Within vdW-DF3-opt2, tetragonal potassium borohydride (P42/nmc) is found to have a V/N of 11.5 Å^3/atom. In the lab, KBH4 (P42/nmc) shows a volume of 12.01 Å³/atom (diffraction).
Within vdW-DF3-opt2, Tl2BiP2S7 (C2/c) is found to have a V/N of 25.3 Å^3/atom. Measurements on it find a volume of 25.30 Å³/atom (175 K, diffraction).
tetragonal thallium monosulfide (I4/mcm) was studied in RPBE, where its V/N equals 30.5 Å^3/atom. Experiment gives TlS (I4/mcm) a volume of 25.76 Å³/atom (diffraction).
monoclinic Li2In2SiSe6 (Cc) was studied in r2SCANh, where its V/N equals 25.8 Å^3/atom. In the lab, Li2In2SiSe6 (Cc) shows a volume of 25.07 Å³/atom (296 K, diffraction).